Relaxed structures from a DFT study of interstitial P in La2O3 (Ia-3)

They can include metastable forms and reference structures, such as a clean host or a free molecule. Learned potentials proposed many of the starting structures, and made any amorphous part.

A periodic cell (La32O48P, charge -3), relaxed in r2SCAN with forces of up to 0.21 eV/Å left:
81
Lattice="0 0 -11.3787 0 11.3787 0 11.3787 0 0" pbc="T T T"
La 8.582 2.52 -11.375
La 2.846 3.117 -11.375
La 8.569 8.159 -11.358
La 2.889 8.852 -11.357
La 5.742 11.327 -11.323
O 10.117 9.785 -10.764
O 7.255 4.139 -10.25
O 1.607 7.143 -10.254
O 4.114 1.412 -10.204
O 9.787 6.302 -10.112
O 10.261 1.606 -9.922
O 1.181 4.067 -9.944
O 4.555 9.805 -9.866
O 7.204 1.133 -9.805
O 4.198 4.412 -9.783
O 6.304 6.949 -9.783
O 1.551 10.249 -9.814
La 5.709 2.793 -8.857
La 11.355 8.569 -8.916
La 2.527 5.69 -8.579
La 8.15 5.708 -8.564
P 8.535 8.531 -8.534
La 3.166 11.373 -8.485
La 8.918 11.357 -8.499
La 11.358 2.892 -8.211
La 5.712 8.498 -8.151
O 1.492 1.274 -7.283
O 9.865 4.552 -7.26
O 10.765 10.119 -7.285
O 4.138 6.818 -7.249
O 1.131 7.26 -7.203
O 4.509 1.617 -7.123
O 6.808 4.078 -7.146
O 7.281 10.759 -6.956
O 1.57 4.275 -6.861
O 9.815 1.55 -6.816
O 4.082 9.922 -6.807
O 6.948 7.287 -6.301
La 0.023 0.094 -5.652
La 2.847 2.574 -5.694
La 8.484 3.167 -5.693
La 5.595 5.647 -5.668
La 11.322 5.742 -5.741
La 2.793 8.212 -5.711
La 8.498 8.918 -5.712
La 5.654 0.025 -5.597
O 9.805 7.204 -4.555
O 1.616 9.945 -4.508
O 7.287 1.489 -4.414
O 4.035 4.223 -4.448
O 10.204 4.115 -4.275
O 1.24 1.65 -4.223
O 4.412 7.28 -4.2
O 7.122 4.51 -4.069
O 1.414 6.859 -4.118
O 6.817 9.816 -4.141
O 9.927 10.256 -4.081
O 4.223 1.237 -4.04
La 11.377 8.575 -3.162
La 5.695 2.843 -3.119
La 8.855 5.71 -2.895
La 3.116 5.694 -2.839
La 2.573 11.374 -2.845
La 8.214 11.353 -2.795
La 11.372 2.842 -2.573
La 5.682 8.49 -2.529
O 1.466 4.446 -1.652
O 9.948 1.175 -1.617
O 7.142 6.813 -1.607
O 4.272 10.207 -1.567
O 4.451 4.036 -1.468
O 10.246 7.25 -1.546
O 1.274 9.784 -1.492
O 6.865 1.569 -1.415
O 9.783 4.197 -1.273
O 1.65 1.466 -1.238
O 4.071 7.123 -1.177
O 7.257 9.864 -1.135
La 0.041 5.664 -0.094
La 0.096 0.035 -0.02
La 5.662 5.592 -0.037

A periodic cell (La32O48P, charge +1), relaxed in r2SCAN with forces of up to 0.29 eV/Å left:
81
Lattice="0 0 -11.3787 0 11.3787 0 11.3787 0 0" pbc="T T T"
La 2.834 3.157 -11.371
La 5.641 5.716 -11.367
La 8.514 8.198 -11.377
O 4.206 1.487 -10.267
O 7.234 4.261 -10.232
O 1.541 7.269 -10.164
O 9.8 9.892 -10.22
O 10.071 1.761 -10.037
O 1.134 4.15 -9.94
O 6.851 7.262 -9.906
O 4.589 9.735 -9.941
O 7.143 1.155 -9.798
O 4.192 4.538 -9.795
O 9.905 6.813 -9.764
O 1.581 10.689 -9.767
La 5.722 2.885 -8.891
La 11.253 8.425 -8.754
La 2.487 5.688 -8.528
La 8.176 5.675 -8.526
La 3.638 11.36 -8.511
La 8.872 11.367 -8.528
P 0.784 11.209 -8.381
La 11.258 2.921 -8.308
La 5.723 8.472 -8.17
O 1.579 1.195 -7.806
O 9.889 4.548 -7.267
O 4.185 6.835 -7.264
O 7.12 10.22 -7.269
O 6.845 4.102 -7.151
O 4.599 1.625 -7.11
O 1.105 7.212 -7.134
O 10.02 9.609 -7.063
O 1.55 4.162 -6.875
O 9.8 1.45 -6.841
O 7.235 7.105 -6.833
O 4.205 9.876 -6.768
La 2.857 2.53 -5.689
La 8.519 3.162 -5.685
La 11.372 5.646 -5.655
La 5.646 5.663 -5.69
La 2.804 8.225 -5.706
La 8.448 8.777 -5.624
La 11.267 11.251 -5.601
La 5.744 11.372 -5.621
O 7.287 1.466 -4.5
O 4.032 4.194 -4.547
O 9.793 7.119 -4.491
O 1.539 9.904 -4.485
O 1.133 1.551 -4.33
O 10.179 4.092 -4.226
O 4.5 7.267 -4.233
O 6.822 9.805 -4.174
O 4.194 1.173 -4.1
O 7.106 4.518 -4.103
O 1.453 6.842 -4.094
O 9.913 10.182 -4.07
La 5.657 2.842 -3.164
La 11.374 8.489 -3.126
La 2.489 0.006 -2.837
La 3.151 5.694 -2.842
La 8.82 5.686 -2.844
La 8.198 11.376 -2.836
La 11.371 2.873 -2.551
La 5.657 8.527 -2.521
O 9.901 1.199 -1.643
O 1.457 4.538 -1.589
O 7.106 6.851 -1.578
O 4.202 10.214 -1.589
O 6.816 1.562 -1.501
O 4.507 4.116 -1.456
O 10.185 7.271 -1.448
O 1.125 9.812 -1.397
O 1.538 1.484 -1.19
O 9.807 4.258 -1.188
O 7.288 9.902 -1.171
O 4.03 7.188 -1.141
La 8.464 2.593 -0.064
La 5.74 0.001 -0.043
La 11.258 0.089 -0.047
La 0.003 5.712 -0.028
La 2.85 8.881 -0.023

A periodic cell (La32O48P, charge +3), relaxed in r2SCAN with forces of up to 0.39 eV/Å left:
81
Lattice="0 0 -11.3787 0 11.3787 0 11.3787 0 0" pbc="T T T"
O 4.121 1.464 -10.243
O 7.196 4.258 -10.234
O 1.539 7.192 -10.199
O 9.802 9.908 -10.155
O 9.983 1.852 -10.07
O 1.142 4.12 -9.947
O 9.856 6.723 -9.85
O 6.842 7.271 -9.909
O 4.531 9.751 -9.919
O 7.089 1.171 -9.811
O 4.186 4.534 -9.804
O 1.402 10.329 -9.296
La 5.674 2.898 -8.891
La 11.313 8.217 -8.901
La 8.792 0.128 -8.632
La 2.518 5.64 -8.521
La 8.145 5.657 -8.539
La 3.548 11.353 -8.514
P 0.436 11.252 -8.393
La 11.242 2.94 -8.315
La 5.736 8.485 -8.18
O 1.399 0.721 -7.42
O 11.079 10.205 -7.408
O 9.899 4.55 -7.298
O 4.185 6.868 -7.271
O 7.322 10.185 -7.253
O 6.815 4.105 -7.16
O 1.087 7.186 -7.152
O 4.563 1.585 -7.127
O 9.814 1.473 -6.87
O 1.561 4.09 -6.908
O 7.262 7.143 -6.813
O 4.24 9.896 -6.802
La 2.91 2.542 -5.654
La 8.495 3.184 -5.694
La 0.011 5.616 -5.65
La 5.646 5.691 -5.693
La 2.794 8.249 -5.705
La 5.752 0.004 -5.64
La 8.459 8.8 -5.619
La 11.26 0.154 -5.327
O 4.053 4.207 -4.554
O 9.813 7.149 -4.552
O 7.306 1.448 -4.516
O 1.523 9.991 -4.447
O 4.469 7.291 -4.254
O 1.218 1.667 -4.212
O 10.18 4.077 -4.239
O 6.865 9.719 -4.238
O 4.246 1.151 -4.102
O 7.114 4.532 -4.124
O 1.453 6.872 -4.119
O 9.867 10.157 -4.117
La 5.676 2.859 -3.167
La 0.008 8.507 -3.138
La 3.151 5.698 -2.862
La 8.814 5.71 -2.876
La 2.537 0.012 -2.781
La 8.164 11.363 -2.818
La 11.366 2.9 -2.515
La 5.651 8.508 -2.532
O 9.908 1.144 -1.662
O 1.455 4.534 -1.615
O 7.11 6.859 -1.587
O 4.196 10.182 -1.57
O 6.781 1.531 -1.516
O 4.514 4.125 -1.476
O 10.188 7.279 -1.476
O 1.129 9.828 -1.339
O 9.774 4.263 -1.23
O 4.028 7.186 -1.16
O 7.256 9.9 -1.167
O 1.517 1.461 -1.123
La 11.231 0.089 -0.069
La 8.402 2.638 -0.116
La 11.36 5.659 -0.079
La 2.84 3.17 -0.017
La 5.638 5.716 -0.001
La 8.504 8.198 -0.014
La 2.862 8.827 -0.024
La 5.692 11.371 -0.045

A periodic cell (La32O48P, charge +5), relaxed in r2SCAN with forces of up to 0.17 eV/Å left:
81
Lattice="0 0 -11.3787 0 11.3787 0 11.3787 0 0" pbc="T T T"
La 2.797 3.127 -11.372
O 7.223 4.234 -10.263
O 4.211 1.467 -10.244
O 1.54 7.248 -10.187
O 9.738 9.857 -10.168
O 7.296 1.225 -9.851
O 1.055 4.136 -9.929
O 6.799 7.247 -9.903
O 4.567 9.796 -9.931
O 4.157 4.508 -9.789
O 9.863 6.739 -9.839
O 1.342 10.497 -9.462
O 11.011 0.932 -9.422
La 5.703 2.916 -8.884
La 11.289 8.241 -8.904
P 0.478 0 -8.534
La 3.56 -0.001 -8.529
La 8.701 0.005 -8.529
La 2.529 5.691 -8.534
La 8.13 5.689 -8.533
La 11.286 3.135 -8.163
La 5.698 8.464 -8.18
O 1.343 0.881 -7.608
O 11.012 10.445 -7.647
O 4.16 6.864 -7.28
O 6.794 4.136 -7.164
O 9.865 4.642 -7.229
O 7.298 10.15 -7.221
O 4.566 1.588 -7.138
O 1.052 7.241 -7.14
O 9.742 1.522 -6.895
O 1.541 4.129 -6.884
O 7.223 7.146 -6.808
O 4.215 9.914 -6.819
La 8.452 3.211 -5.676
La 5.62 5.695 -5.676
La 2.797 8.253 -5.708
La 5.722 0.01 -5.622
La 2.931 2.56 -5.645
La 11.362 5.679 -5.592
La 8.364 8.739 -5.534
La 11.251 0.17 -5.395
O 7.27 1.456 -4.503
O 4.038 4.211 -4.539
O 9.771 7.151 -4.519
O 1.491 10.011 -4.525
O 1.196 1.655 -4.262
O 10.166 4.083 -4.208
O 4.454 7.291 -4.24
O 6.827 9.75 -4.21
O 9.852 10.208 -4.158
O 4.231 1.162 -4.115
O 7.082 4.545 -4.099
O 1.439 6.891 -4.099
La 5.647 2.883 -3.163
La 11.357 8.499 -3.185
La 2.565 0.004 -2.844
La 3.118 5.684 -2.849
La 8.786 5.697 -2.846
La 8.15 11.376 -2.848
La 11.363 2.885 -2.509
La 5.652 8.493 -2.533
O 1.436 4.495 -1.593
O 7.08 6.833 -1.587
O 4.229 10.211 -1.577
O 9.853 1.172 -1.542
O 6.833 1.631 -1.484
O 4.46 4.093 -1.451
O 10.171 7.297 -1.482
O 1.198 9.722 -1.43
O 1.486 1.367 -1.164
O 9.771 4.231 -1.175
O 4.036 7.166 -1.158
O 7.267 9.924 -1.188
La 11.246 11.206 -0.298
La 8.371 2.639 -0.153
La 11.361 5.699 -0.096
La 5.717 11.374 -0.075
La 5.617 5.686 -0.008
La 8.456 8.17 -0.021
La 2.931 8.814 -0.044

A periodic cell (La32O48P, charge -2, atomic moments summing to 0.4 μB), relaxed in r2SCAN with forces of up to 0.23 eV/Å left:
81
Lattice="0 0 -11.3787 0 11.3787 0 11.3787 0 0" pbc="T T T"
La 2.821 3.158 -11.354
La 11.368 5.687 -11.371
O 4.189 1.5 -10.256
O 9.693 9.919 -10.268
O 7.251 4.268 -10.229
O 1.56 7.137 -10.219
O 10.028 1.76 -10.008
O 1.313 10.041 -9.971
O 1.153 4.114 -9.92
O 6.834 7.272 -9.918
O 4.546 9.769 -9.922
O 7.118 1.154 -9.801
O 4.225 4.541 -9.799
O 9.88 6.831 -9.795
La 5.725 2.888 -8.876
La 11.289 8.481 -8.783
P 0.91 11.245 -8.679
La 3.52 0.073 -8.462
La 2.503 5.696 -8.542
La 8.219 5.685 -8.523
La 8.877 11.371 -8.549
La -0.001 2.811 -8.257
La 5.717 8.526 -8.191
O 9.92 4.51 -7.271
O 4.23 6.864 -7.29
O 7.112 10.247 -7.265
O 6.87 4.123 -7.167
O 4.614 1.672 -7.095
O 1.157 7.258 -7.143
O 10.014 9.606 -7.091
O 1.412 1.377 -7.033
O 9.741 1.433 -6.851
O 1.608 4.267 -6.922
O 7.259 7.134 -6.861
O 4.187 9.907 -6.773
La 11.377 11.301 -5.76
La 8.54 3.167 -5.702
La 5.673 5.68 -5.697
La 2.827 8.226 -5.708
La 5.712 0.031 -5.63
La 2.739 2.593 -5.571
La 0.068 5.606 -5.625
La 8.48 8.81 -5.639
O 7.284 1.473 -4.507
O 4.188 4.243 -4.533
O 9.787 7.12 -4.497
O 1.576 9.896 -4.542
O 1.079 1.45 -4.162
O 10.128 4.086 -4.222
O 4.52 7.273 -4.247
O 6.8 9.815 -4.189
O 4.206 1.183 -4.053
O 7.14 4.542 -4.115
O 1.468 6.922 -4.093
O 9.889 10.189 -4.093
La 5.681 2.861 -3.173
La 11.363 8.535 -3.174
La 8.216 0 -2.852
La 3.102 5.633 -2.898
La 8.839 5.687 -2.854
La 2.468 11.368 -2.847
La 0.047 2.904 -2.58
La 5.64 8.522 -2.524
O 9.886 1.192 -1.629
O 7.107 6.847 -1.599
O 4.205 10.195 -1.577
O 6.808 1.55 -1.491
O 4.516 4.095 -1.461
O 1.467 4.563 -1.49
O 10.198 7.28 -1.457
O 1.134 9.809 -1.494
O 1.566 1.48 -1.157
O 9.783 4.264 -1.185
O 4.057 7.149 -1.161
O 7.265 9.9 -1.183
La 8.479 2.577 -0.065
La 11.292 0.094 -0.023
La 5.64 5.708 -0.01
La 8.513 8.196 -0.011
La 2.804 8.843 -0.032
La 5.71 11.367 -0.028

A periodic cell (La32O48P, atomic moments summing to 0.7 μB), relaxed in r2SCAN with forces of up to 0.16 eV/Å left:
81
Lattice="0 0 -11.3787 0 11.3787 0 11.3787 0 0" pbc="T T T"
La 2.831 3.167 -11.377
La 5.65 5.721 -11.372
O 4.165 1.494 -10.251
O 7.234 4.268 -10.225
O 1.557 7.164 -10.214
O 9.766 9.934 -10.223
O 10.013 1.756 -9.997
O 1.151 4.113 -9.927
O 6.854 7.281 -9.914
O 4.553 9.775 -9.925
O 7.104 1.15 -9.8
O 4.208 4.54 -9.795
O 9.898 6.83 -9.794
O 1.426 10.163 -9.83
La 5.719 2.887 -8.88
La 11.29 8.476 -8.786
P 0.846 11.309 -8.608
La 3.53 0.03 -8.498
La 8.843 0 -8.536
La 2.495 5.694 -8.538
La 8.204 5.682 -8.532
La 11.334 2.848 -8.274
La 5.704 8.504 -8.189
O 9.911 4.531 -7.281
O 4.209 6.841 -7.272
O 7.103 10.233 -7.27
O 1.494 1.243 -7.202
O 6.856 4.11 -7.156
O 4.588 1.631 -7.121
O 1.133 7.257 -7.146
O 10.004 9.61 -7.083
O 9.791 1.432 -6.854
O 1.576 4.226 -6.86
O 7.241 7.12 -6.852
O 4.171 9.9 -6.79
La 2.824 2.53 -5.654
La 8.534 3.162 -5.705
La 0 5.67 -5.684
La 5.666 5.67 -5.687
La 2.827 8.208 -5.702
La 11.345 11.277 -5.721
La 5.721 0.013 -5.633
La 8.458 8.805 -5.63
O 7.294 1.469 -4.512
O 4.076 4.229 -4.519
O 9.792 7.128 -4.51
O 1.569 9.899 -4.522
O 1.131 1.554 -4.236
O 10.196 4.099 -4.241
O 4.517 7.276 -4.23
O 6.807 9.826 -4.18
O 4.205 1.17 -4.082
O 7.135 4.519 -4.112
O 1.457 6.851 -4.102
O 9.909 10.196 -4.087
La 5.669 2.846 -3.174
La 11.365 8.526 -3.155
La 8.836 5.696 -2.854
La 2.476 0.002 -2.841
La 3.151 5.69 -2.846
La 8.214 11.376 -2.843
La 11.376 2.862 -2.551
La 5.671 8.533 -2.512
O 9.899 1.201 -1.621
O 1.455 4.532 -1.591
O 7.127 6.853 -1.58
O 4.199 10.203 -1.591
O 6.807 1.559 -1.5
O 4.523 4.116 -1.458
O 10.203 7.272 -1.459
O 1.133 9.812 -1.446
O 1.55 1.475 -1.162
O 9.786 4.253 -1.196
O 4.058 7.168 -1.162
O 7.279 9.912 -1.167
La 8.458 2.582 -0.052
La 11.29 0.099 -0.028
La 11.373 5.692 -0.01
La 8.533 8.213 -0.005
La 2.828 8.856 -0.021
La 5.706 11.376 -0.045

A periodic cell (La32O48P, charge +2, atomic moments summing to 0.6 μB), relaxed in r2SCAN with forces of up to 0.31 eV/Å left:
81
Lattice="0 0 -11.3787 0 11.3787 0 11.3787 0 0" pbc="T T T"
La 5.661 5.7 -11.377
O 4.212 1.497 -10.278
O 7.259 4.247 -10.234
O 1.541 7.276 -10.157
O 9.844 9.892 -10.182
O 10.17 1.666 -10.01
O 4.572 9.761 -9.951
O 1.136 4.167 -9.939
O 6.845 7.271 -9.913
O 7.156 1.158 -9.799
O 4.2 4.542 -9.801
O 9.892 6.797 -9.774
O 1.506 10.666 -9.656
La 5.734 2.907 -8.896
La 11.224 8.367 -8.752
La 3.67 0.019 -8.55
La 2.5 5.698 -8.533
La 8.156 5.688 -8.526
La 8.839 11.359 -8.518
P 0.692 11.261 -8.406
La 11.244 3.009 -8.3
La 5.706 8.475 -8.178
O 1.517 1.114 -7.791
O 9.88 4.579 -7.263
O 4.187 6.839 -7.26
O 7.097 10.222 -7.269
O 6.848 4.102 -7.151
O 4.572 1.635 -7.126
O 1.123 7.223 -7.122
O 10.023 9.611 -7.044
O 9.845 1.45 -6.866
O 1.541 4.15 -6.89
O 7.222 7.118 -6.839
O 4.153 9.901 -6.805
La 2.864 2.547 -5.67
La 8.516 3.17 -5.681
La 5.648 5.665 -5.693
La 2.823 8.211 -5.685
La 11.376 5.657 -5.642
La 8.44 8.768 -5.619
La 5.723 11.377 -5.624
La 11.221 11.276 -5.532
O 7.282 1.467 -4.52
O 4.036 4.195 -4.543
O 9.794 7.113 -4.488
O 1.527 9.91 -4.51
O 1.139 1.556 -4.323
O 10.184 4.09 -4.225
O 4.509 7.263 -4.227
O 6.808 9.815 -4.182
O 4.2 1.185 -4.096
O 7.114 4.516 -4.112
O 1.457 6.839 -4.087
O 9.893 10.181 -4.034
La 5.67 2.854 -3.155
La 11.371 8.477 -3.136
La 2.508 0 -2.852
La 8.174 0.006 -2.843
La 3.16 5.687 -2.841
La 8.817 5.676 -2.837
La 0.005 2.877 -2.552
La 5.673 8.519 -2.525
O 9.899 1.197 -1.655
O 1.462 4.535 -1.589
O 7.121 6.854 -1.572
O 4.216 10.206 -1.6
O 6.845 1.591 -1.485
O 4.504 4.111 -1.457
O 10.184 7.273 -1.451
O 1.152 9.788 -1.407
O 1.542 1.458 -1.191
O 9.819 4.246 -1.176
O 7.3 9.913 -1.164
O 4.043 7.178 -1.14
La 11.243 0.041 -0.156
La 5.747 0.01 -0.068
La 8.504 2.57 -0.036
La 2.832 3.163 0
La 0.008 5.722 -0.038
La 8.514 8.201 -0.002
La 2.873 8.848 -0.036

A periodic cell (La32O48P, charge +4, atomic moments summing to 0.3 μB), relaxed in r2SCAN with forces of up to 0.16 eV/Å left:
81
Lattice="0 0 -11.3787 0 11.3787 0 11.3787 0 0" pbc="T T T"
La 2.804 3.119 -11.356
O 4.246 1.469 -10.257
O 7.246 4.236 -10.26
O 1.543 7.236 -10.184
O 9.772 9.86 -10.211
O 1.062 4.13 -9.929
O 9.874 6.722 -9.873
O 6.79 7.251 -9.899
O 4.566 9.792 -9.935
O 7.336 1.193 -9.824
O 4.178 4.504 -9.784
O 11.017 0.979 -9.476
O 1.393 10.575 -9.541
La 5.732 2.916 -8.884
La 11.249 8.267 -8.854
P 0.53 0.069 -8.607
La 3.588 0.02 -8.535
La 2.522 5.695 -8.538
La 8.146 5.738 -8.51
La 8.718 11.296 -8.486
La 11.278 3.146 -8.169
La 5.681 8.464 -8.177
O 1.385 0.965 -7.682
O 11.102 10.505 -7.707
O 4.157 6.859 -7.274
O 6.809 4.132 -7.163
O 9.845 4.633 -7.227
O 1.129 7.23 -7.152
O 7.186 10.189 -7.205
O 4.555 1.621 -7.134
O 9.742 1.504 -6.89
O 1.516 4.142 -6.875
O 7.146 7.135 -6.775
O 4.172 9.914 -6.817
La 8.456 3.198 -5.67
La 5.599 5.666 -5.68
La 2.797 8.241 -5.69
La 5.706 0.01 -5.607
La 2.905 2.567 -5.647
La 11.326 5.725 -5.624
La 8.338 8.67 -5.529
La 11.237 0.108 -5.426
O 7.254 1.47 -4.497
O 4.013 4.204 -4.516
O 9.743 7.134 -4.472
O 1.489 9.991 -4.527
O 1.168 1.621 -4.287
O 10.172 4.088 -4.218
O 4.457 7.27 -4.226
O 6.782 9.809 -4.18
O 4.202 1.184 -4.099
O 7.074 4.533 -4.092
O 1.422 6.872 -4.096
O 9.848 10.2 -4.124
La 11.348 8.488 -3.184
La 5.641 2.877 -3.149
La 8.139 0.003 -2.858
La 2.563 11.364 -2.853
La 3.114 5.689 -2.831
La 8.788 5.669 -2.831
La 11.364 2.882 -2.525
La 5.65 8.496 -2.532
O 9.858 1.179 -1.555
O 1.447 4.477 -1.59
O 7.083 6.828 -1.578
O 4.234 10.215 -1.567
O 6.835 1.638 -1.463
O 10.172 7.291 -1.479
O 4.457 4.091 -1.442
O 1.2 9.711 -1.442
O 1.504 1.367 -1.184
O 9.785 4.213 -1.166
O 7.279 9.916 -1.187
O 4.037 7.166 -1.142
La 11.244 11.202 -0.324
La 8.393 2.619 -0.13
La 11.374 5.708 -0.089
La 5.741 11.363 -0.067
La 5.625 5.68 -0.002
La 8.466 8.164 -0.013
La 2.917 8.812 -0.035

A periodic cell (La32O48P, charge +3), relaxed in r2SCAN with forces of up to 0.12 eV/Å left:
81
Lattice="0 0 -11.3787 0 11.3787 0 11.3787 0 0" pbc="T T T"
La 5.774 -0.001 -11.344
La 8.434 8.094 -11.347
La 2.897 3.247 -11.248
P 1.005 1.01 -10.377
O 10.8 1.237 -10.173
O 4.261 1.499 -10.231
O 7.312 4.229 -10.239
O 1.579 7.352 -10.171
O 9.697 9.817 -10.184
O 1.212 10.805 -10.15
O 1.153 4.264 -9.886
O 6.795 7.237 -9.89
O 4.467 9.854 -9.895
O 7.347 1.212 -9.81
O 4.224 4.532 -9.773
O 9.95 6.867 -9.735
La 5.765 2.87 -8.856
La 11.327 8.52 -8.826
La 3.245 0.137 -8.488
La 8.219 5.693 -8.5
La 2.528 5.767 -8.516
La 8.896 11.333 -8.477
La 5.679 8.549 -8.201
La 0.138 2.899 -8.139
O 9.954 4.508 -7.282
O 4.234 6.884 -7.259
O 7.187 10.245 -7.299
O 4.53 1.612 -7.162
O 1.145 7.309 -7.153
O 1.498 1.153 -7.121
O 6.887 4.122 -7.149
O 10.256 9.815 -7.099
O 9.853 1.49 -6.919
O 1.613 4.221 -6.853
O 4.098 9.956 -6.876
O 7.282 7.178 -6.847
La 5.674 0.004 -5.707
La 8.551 3.182 -5.701
La 0.007 5.678 -5.711
La 5.7 5.699 -5.687
La 2.885 8.221 -5.691
La 8.528 8.85 -5.685
La 11.377 0.04 -5.607
La 2.868 2.528 -5.616
O 7.237 1.493 -4.587
O 9.792 7.128 -4.551
O 4.122 4.236 -4.501
O 1.649 9.95 -4.519
O 6.833 9.79 -4.257
O 10.248 4.087 -4.199
O 4.538 7.279 -4.208
O 4.23 1.143 -4.076
O 7.175 4.538 -4.105
O 1.491 6.798 -4.147
O 1.212 1.576 -4.035
O 9.937 10.227 -3.984
La 0.034 8.438 -3.291
La 5.691 2.885 -3.166
La 8.091 0.032 -2.947
La 8.85 5.696 -2.859
La 2.556 11.325 -2.864
La 3.181 5.681 -2.833
La 11.329 2.907 -2.488
La 5.7 8.524 -2.536
O 9.816 1.197 -1.688
O 7.129 6.832 -1.593
O 1.2 9.696 -1.565
O 4.287 10.254 -1.573
O 1.485 4.467 -1.532
O 6.862 1.647 -1.437
O 4.507 4.104 -1.431
O 10.225 7.401 -1.446
O 7.397 9.936 -1.156
O 9.812 4.288 -1.127
O 4.087 7.186 -1.138
La 10.722 10.72 -0.661
O 1.232 1.215 -0.582
La 8.518 2.558 -0.064
La 2.911 8.896 -0.053
La 5.68 5.673 0
La 0.042 5.778 -0.006

A periodic cell (La32O48P, charge +1), relaxed in r2SCAN with forces of up to 0.35 eV/Å left:
81
Lattice="0 0 -11.3787 0 11.3787 0 11.3787 0 0" pbc="T T T"
La 8.559 2.52 -11.361
La 5.755 5.739 -11.355
La 11.356 5.779 -11.372
La 8.561 8.226 -11.364
P 2.845 0.801 -11.341
La 2.819 3.571 -11.336
La 2.849 8.928 -11.339
La 0.039 11.343 -11.217
O 7.309 4.233 -10.162
O 1.608 7.164 -10.205
O 9.808 9.941 -10.186
O 2.047 1.484 -10.06
O 10.173 1.572 -9.887
O 1.087 4.299 -9.864
O 6.878 7.316 -9.893
O 4.546 9.917 -9.852
O 7.067 1.181 -9.773
O 9.888 6.855 -9.804
O 4.266 4.51 -9.733
O 1.408 10.029 -9.578
La 5.769 2.908 -8.775
La 11.334 8.473 -8.764
La 8.852 0.002 -8.5
La 2.514 5.744 -8.478
La 8.266 5.685 -8.51
La 0.119 2.786 -8.273
La 3.043 11.243 -8.329
La 5.715 8.539 -8.18
O 4.49 1.557 -7.251
O 9.968 4.505 -7.265
O 7.168 10.201 -7.256
O 4.262 6.852 -7.247
O 1.458 1.108 -7.11
O 6.881 4.061 -7.145
O 1.171 7.233 -7.1
O 10.189 9.813 -7.103
O 9.806 1.462 -6.854
O 1.628 4.195 -6.846
O 7.295 7.135 -6.841
O 4.137 9.879 -6.733
La 5.752 0.016 -5.694
La 2.865 2.514 -5.661
La 8.596 3.161 -5.674
La 0.035 5.635 -5.66
La 5.724 5.674 -5.669
La 2.859 8.155 -5.66
La 8.549 8.834 -5.657
La 11.33 0.019 -5.625
O 1.584 9.884 -4.568
O 7.324 1.469 -4.511
O 4.142 4.219 -4.512
O 9.81 7.102 -4.523
O 10.269 4.04 -4.181
O 4.573 7.254 -4.219
O 6.89 9.824 -4.221
O 4.27 1.147 -4.14
O 1.209 1.553 -4.136
O 7.177 4.515 -4.09
O 1.491 6.831 -4.077
O 9.92 10.187 -4.062
La 0.009 8.513 -3.156
La 5.707 2.845 -3.139
La 2.608 11.25 -2.979
La 8.271 0.018 -2.838
La 3.231 5.728 -2.844
La 8.876 5.67 -2.826
La 0.025 2.856 -2.497
La 5.748 8.502 -2.541
O 4.342 10.174 -1.678
O 1.464 4.587 -1.581
O 7.194 6.841 -1.551
O 10.023 1.16 -1.525
O 6.903 1.565 -1.45
O 4.602 4.193 -1.453
O 10.193 7.304 -1.465
O 1.167 9.777 -1.466
O 1.902 1.492 -1.177
O 9.813 4.216 -1.151
O 7.322 9.928 -1.161
O 4.146 7.172 -1.123
La 5.815 11.29 -0.053

A periodic cell (La32O48P, charge -2, atomic moments summing to 0.4 μB), relaxed in r2SCAN with forces of up to 0.21 eV/Å left:
81
Lattice="0 0 -11.3787 0 11.3787 0 11.3787 0 0" pbc="T T T"
La 0.127 5.67 -11.354
La 8.558 8.249 -11.342
O 4.118 1.417 -10.185
O 7.349 4.176 -10.216
O 1.676 7.123 -10.217
O 9.833 9.942 -10.202
O 10.203 1.585 -9.983
O 4.507 9.738 -9.995
O 7.161 1.145 -9.886
O 1.192 4.068 -9.931
O 6.883 7.21 -9.947
O 1.483 10.177 -9.875
O 4.298 4.474 -9.849
O 9.972 6.84 -9.763
La 5.72 2.804 -8.913
La 0.044 8.527 -8.885
La 8.851 0.02 -8.605
La 2.567 5.612 -8.599
La 8.211 5.665 -8.567
La 3.174 11.34 -8.61
La 11.345 2.837 -8.268
La 5.707 8.505 -8.317
O 1.403 1.107 -7.377
O 4.217 6.846 -7.379
O 7.181 10.169 -7.377
O 9.903 4.504 -7.263
O 4.557 1.534 -7.232
O 1.156 7.211 -7.207
O 10.247 9.786 -7.189
O 6.853 4.08 -7.146
O 4.126 9.89 -6.952
O 9.729 1.482 -6.865
O 1.559 4.167 -6.946
O 7.236 7.13 -6.919
La 2.833 2.435 -5.787
La 5.54 5.714 -5.827
La 2.811 8.244 -5.77
La 5.716 11.331 -5.786
La 11.36 0.006 -5.715
La 8.511 3.168 -5.686
La 0.047 5.647 -5.721
La 8.561 8.786 -5.75
O 3.859 4.193 -4.713
O 7.247 1.448 -4.564
O 9.907 7.173 -4.577
O 1.576 9.932 -4.61
O 4.422 7.38 -4.39
O 4.178 0.98 -4.299
O 1.162 1.57 -4.269
O 6.908 9.748 -4.324
O 10.196 4.096 -4.214
O 9.938 10.19 -4.173
O 1.469 6.848 -4.15
P 6.692 5.01 -3.532
La 0.077 8.567 -3.233
La 5.492 2.556 -3.044
La 3.244 5.64 -2.935
La 8.224 11.325 -2.906
La 2.574 11.365 -2.833
La 9.179 5.77 -2.685
La 5.795 8.392 -2.623
La 0.057 2.819 -2.533
O 7.253 4.303 -2.095
O 9.926 1.136 -1.668
O 4.26 10.037 -1.693
O 1.5 4.537 -1.647
O 6.889 1.41 -1.528
O 4.413 4.039 -1.494
O 7.37 7.012 -1.479
O 1.211 9.782 -1.501
O 10.379 7.359 -1.401
O 1.511 1.43 -1.174
O 4.221 7.07 -1.235
O 7.316 9.897 -1.231
O 10.023 4.189 -1.052
La 8.501 2.546 -0.173
La 5.875 5.537 -0.244
La 2.899 3.078 -0.062
La 2.909 8.777 -0.093
La 5.641 11.347 -0.125
La 11.377 11.364 -0.043
